When Ta (Im-3m) is measured, the volume is 18.01 Å³/atom (diffraction). We ran DFT (LDA) on body-centered cubic tantalum and found that its volume is 17.3 Å³/atom.
We ran PBE+D3(BJ) on trigonal VMoS₃Se (P3m1) and found that its magnetic moment is 0.13 μB/atom.
When rhombohedral KScO₂ (R3̄m) (+1.6% (0001) biaxial strain) is calculated with DFT-PBE, the calculated smallest direct gap is 4.024 eV.
When trigonal Re₂S₂SeTe (P3m1) is calculated with DFT-PBE, the density of states within about 0.4 eV of the Fermi level is 0.805 states/eV per atom, the spin polarisation near the Fermi level is 5.81 % and the largest spin moment on one atom is 0.439 μB.
When triclinic SnGeS₃Se (P1) (+3% (001) biaxial strain) is calculated with DFT (LDA), the energy relative to the unstrained cell is 1.532 meV/atom and the mean in-plane stress, positive in tension is 0.310 GPa.
We ran DFT-PBE on NbTaC2 (P4/mmm) and found that its lowest optical phonon at the zone centre (negative if imaginary) is 178.0 cm⁻¹.
Experiment gives GaP (F-43m) a volume of 20.24 Å³/atom (diffraction). When wurtzite GaP (P63mc) is calculated with DFT (r2SCAN), the volume is 20.3 Å³/atom.
When unstrained CsPbCl3 (3D perovskite, Pnma) is measured, the bulk modulus is 25.4 GPa (single crystal, equation-of-state fit to published single-crystal X-ray data). We ran DFT-PBE on cubic cesium lead chloride (Pm3̄m) (lattice fixed to that of CsPbBr₃) and found that its bulk modulus is 11 GPa.
When hexagonal W₂SeTe₃ (P6̄m2) is calculated with PBE0@PBE, the calculated band gap is 1.47 eV.
When L12 Fe3Ga (Pm-3m) is calculated with PET-OMat-S (machine-learned potential) (remark: without LO-TO splitting), the highest zone-center phonon is 276 cm-1.
When tetragonal BaPbZr₂O₆ (P4/mmm) is calculated with r²SCAN0, the calculated smallest direct gap is 5.792 eV.
In experiments on AlN (P63mc), the volume is 10.43 Å³/atom (diffraction). When wurtzite aluminum nitride is calculated with DFT (r2SCAN), the volume is 10.4 Å³/atom.
When AgCo2Ni (Pmm2) is calculated with DFT (r2SCAN), the magnetic moment is 1.11 μB/atom.
We ran DFT (r2SCAN) on cubic Na₃BiSe₃ (P2₁3) (external pressure of 0.5 GPa) and found that its calculated band gap is 2.21 eV.
We ran DFT-PBEsol on tetragonal Cu₃Ni (I4/mmm) (uniaxial [100] strain of +2%) and found that its mean Fermi velocity is 5.650 10⁵ m/s, its energy relative to the unstrained cell is 1.447 meV/atom and its uniaxial stress, positive in tension is 2.259 GPa.
We ran DFT-PBE on tetragonal SrFeNO₂ (P4/mmm) (external pressure of 5 GPa) and found that its density of states within about 0.2 eV of the Fermi level is 0.395 states/eV per atom, its spin polarisation near the Fermi level is -2.12 % and its largest spin moment on one atom is 2.124 μB.
We ran DFT-PBEsol on orthorhombic Mg₂Zn₃O₅ (Imm2) and found that its formation energy is -1.97 eV/atom.
When Pb3Zr2TiO9 (Amm2) (at 2 GPa) is calculated with DFT-PBE, the volume is 14.1 Å³/atom.
Experimentally, unstrained Sb2SeTe2 (R-3m) has a = 4.188, c = 29.937 Å (302 K, diffraction). When tetradymite-type Sb₂SeTe₂ (+3% (0001) biaxial strain) is calculated with PBE+D3(BJ), the lattice constant a is 4.314 Å, the lattice constant c is 28.34 Å, the density is 6.300 g/cm³, the mean distance to the nearest neighbour is 3.015 Å, the shortest distance from Sb to its first shell of neighbours is 3.014 Å and the longest distance from Sb to its first shell of neighbours is 3.021 Å.
We ran MACE-MPA-0 (machine-learned potential) on orthorhombic ScAlN₂ (Pna2₁) and found that its volume is 12.4 Å³/atom.
We ran GFN1-xTB (tight binding) on monoclinic InGa₃AlN₅ (Cm) and found that its volume is 13.5 Å³/atom.
We ran DFT (r2SCAN) on hexagonal CaCuP (P6₃/mmc) (uniaxial [0001] strain of +1.5%) (remark: without LO-TO splitting) and found that its highest zone-center phonon is 301 cm-1.
We ran MACE-MPA-0+D3(BJ) (machine-learned potential) on rhombohedral Pb₃ZnS₄ (R3̄m) (external pressure of 0.5 GPa) and found that its volume is 23.1 Å³/atom.
When trigonal Ga₃Al₅N₈ (P3m1) (P3m1 atomic arrangement with 38% mixed pairs) is calculated with DFT (r2SCAN) (remark: doubtful: it includes the strain energy of another functional's geometry), the formation energy is -1.30 eV/atom.